Computed values

1. HfZnN<sub>2</sub> (No. 156), pressure: 10 GPa: QSGW computed minimum direct band gap 4.204 eV
2. GaNaSe<sub>2</sub> (No. 164), lattice parameters set to NaAlSe<sub>2</sub> values: r2SCAN computed minimum direct band gap 1.649 eV
3. Zn<sub>3</sub>CdMgS<sub>5</sub> (No. 160), +2% biaxial strain in (0001), no Poisson relaxation: HSE06 computed minimum direct band gap 2.812 eV
4. BeNaP (No. 129): LC-ωPBE computed minimum direct band gap 6.829 eV
5. Zn<sub>2</sub>CdMgTe<sub>4</sub> (No. 115): PBE0 computed minimum direct band gap 2.784 eV
6. AgHg2BSe4 (I-4): HSE06 computed minimum direct band gap 0.657 eV, directional harmonic mean hole mass ⟨1/m<sub>h</sub>*⟩⁻¹ 0.165 m_0
7. La<sub>2</sub>C<sub>2</sub>P<sub>4</sub>ClF (No. 6): HSE06 computed minimum direct band gap 0.911 eV, directional harmonic mean hole mass ⟨1/m<sub>h</sub>*⟩⁻¹ 0.293 m_0
8. Au<sub>6</sub>Fr<sub>2</sub>Se<sub>3</sub>S (No. 8): optB86b-vdW computed minimum direct band gap 1.719 eV
9. Ga<sub>2</sub>S<sub>2</sub>Te (No. 9), -1.5% [100] uniaxial strain: HSE06 computed minimum direct band gap 2.667 eV, elastic strain energy 0.895 meV per atom, σ (uniaxial, tension positive) -0.743 GPa
10. InSc<sub>2</sub>YN<sub>4</sub> (No. 65), +1% biaxial strain in (001), no Poisson relaxation: revTPSS computed minimum direct band gap 0.829 eV
11. HfBaN<sub>2</sub> (No. 122): HSE06 computed minimum direct band gap 3.100 eV [measured: HfBaN2 (P4/nmm): smallest direct gap = 2.18 eV (298 K, diffuse reflectance)]
12. NbTlNa<sub>2</sub>O<sub>4</sub> (No. 121): HSE06 computed minimum direct band gap 4.733 eV
13. ZnRb<sub>2</sub>O<sub>2</sub> (No. 139): r2SCAN+D3(BJ) computed minimum direct band gap 2.392 eV
14. TaBiBa<sub>2</sub>O<sub>6</sub> (No. 148), (10-10) biaxial strain, ε = -1%: HISS (remark: doubtful: the cells may differ in a second way, such as a distortion that only some of them made, so their differences needn't come from the stated change) computed minimum direct band gap 3.990 eV [measured: TaBiBa2O6 (R-3): band gap = 3.2 eV (film, 40 nm, optical absorption)]
15. Ga<sub>3</sub>AlSr<sub>4</sub>O<sub>10</sub> (No. 42), lattice parameters set to Ca<sub>4</sub>AlGa<sub>3</sub>O<sub>10</sub> values: HSE06 computed minimum direct band gap 4.437 eV
16. CaO2 (Cmcm), on the lattice of SrO2: LDA+SOC computed minimum direct band gap 2.775 eV